First-principles data

compound, space group, case, functional, remark, result, observed
triclinic Sn₂LaSrSiP₃S₁₂, "P1, No. 1", -, DFT-HSE06, -, calculated Eg 3.05 eV, -
orthorhombic SnBa₃Te, "Pnma, No. 62", -, DFT-r2SCAN, -, density ρ 4.45 g/cm^3; energy relative to competing phases 123 meV per atom; cohesive energy 3.52 eV atom⁻¹, -
cubic Y₃SmO₆, "Ia3̄, No. 206", -, DFT-r2SCAN, -, G-modulus 64 GPa; modulus of elasticity 168 GPa, -
C14 Be₂W, "P6₃/mmc, No. 194", -, DFT-r2SCAN, -, B0 227 GPa, -
tetragonal Cu₆KSe₂, "P4/mmm, No. 123", -, DFT-r2SCAN, -, B0 52 GPa, -
rhombohedral Bi₄Te₃S₃, "R3m, No. 160", -, HSE06+D3, -, formation energy per atom -0.33 eV atom⁻¹, -
1T-GeS2, P-3m1, -, vdW-DF-cx, -, formation energy per atom -0.29 eV atom⁻¹, "GeS2 (P21/c): formation enthalpy = -125 kJ/mol (at 298 K, by fluorine bomb calorimetry)"
TiCo2Be, Fm-3m, -, DFT-r2SCAN, -, V/N 10.6 Å^3/atom, -
triclinic RuAs₄, "P1̄, No. 2", "wavelength: 980, thickness: 1000, diameter: 20, bias: 1, gap: HSE06, bands: hse06", AMSET (on HSE06's bands), -, μn (photodiode) 312.3 cm²/(V s); hole drift mobility in the photodiode 235.1 cm²/(V s), -
tetragonal Mg₂TeS, "I4̄2d, No. 122", temperature: 300, "Boltzmann equation in PET-MAD, on a structure that the potential relaxed and DFT didn't", -, "average phonon thermal conductivity at 300 K from Boltzmann transport with an ML potential 10.99 W/m-K; largest principal value of the lattice thermal conductivity tensor at 300 K (machine learning interatomic potential, phonon BTE) 11.31 W/m-K; lowest principal lattice thermal conductivity (LTC) at 300 K from a phonon BTE calculation with a machine learning potential (MLP) 10.36 W/m-K; max-to-min anisotropy ratio of the phonon thermal conductivity at 300 K from BTE calculations with a machine-learned force field 1.09; average isotopically pure lattice thermal conductivity at 300 K (BTE, machine-learning potential) 11.47 W/m-K; mode-averaged relative phonon linewidth ⟨Γ/ω⟩ (MLFF + BTE, 300 K) 0.73 %", -
hexagonal YAs, "P6₃/mmc, No. 194", -, "Meep, on r2SCAN", -, wire-grid polarisation extinction ratio for 365 nm light 22.1 dB; WGP transmittance at 365 nm 68 %, -
GaTi₄C₃ MAX phase, -, spin-orbit: if heavy, "phonons alone in r2SCAN, at 300 K", -, "intrinsic (phonon-limited) resistivity ρ at 300 K 19.20 μΩ cm; electron λ_mfp (300 K, r2SCAN, any SOC correction applied) 13.4 nm", -
NaCa2Ni2V2O8(AsO4), P21/c, -, r2SCAN+U, -, V/N 12.4 Å^3/atom, -
tetragonal BeRu₄Ti₂Si, "I4₁/amd, No. 141", (212) slab, DFT-r2SCAN, -, electron work function 4.17 eV, -
HgBeTe2, I-42d, -, DFT-r2SCAN, -, V/N 28.2 Å^3/atom, -
CsKSb, Pnma, -, "r2SCAN+rVV10, from the elastic constants", -, longitudinal elastic wave velocity of the polycrystalline aggregate 2.59 km s⁻¹; vt (polycrystal) 1.43 km s⁻¹; Debye characteristic temperature from elastic data 134 K, -
orthorhombic Mn₂BaOTe₂, "Imm2, No. 44", -, r2SCAN+rVV10, -, formation energy per atom -1.54 eV atom⁻¹, -
trigonal CaLi₂Si₄S₄, "P3̄m1, No. 164", (0001) slab, r2SCAN+rVV10, -, specific surface energy 0.27 J/m^2, -
trigonal ZnCd₂Br₆, "P3̄1m, No. 162", -, "r2SCAN with the gap of HSE06, with independent particles", -, extinction coefficient k of the film at 193 nm 1.02; film refractive index at 193 nm 2.53, -
monoclinic Mg₇NaK₆H₈F₁₃, "Cm, No. 8", -, TASK, -, calculated min. direct gap minus Eg (TASK mGGA) 0.00 eV, -
tetragonal VLiO₂, "I4₁/amd, No. 141", -, DFT-r2SCAN, the magnetic order is undecided, net spin moment 0.00 μB per atom, -
Tl2Te2O7, Imma, -, DFT-HSE06, -, calculated Eg 0.89 eV, -
Mg2VO3, Fddd, -, r2SCAN+U, -, net spin moment 0.00 μB per atom, -
hexagonal SnZnY, "P6₃/mmc, No. 194", (0001) slab, DFT-r2SCAN, -, specific surface energy 1.26 J/m^2, -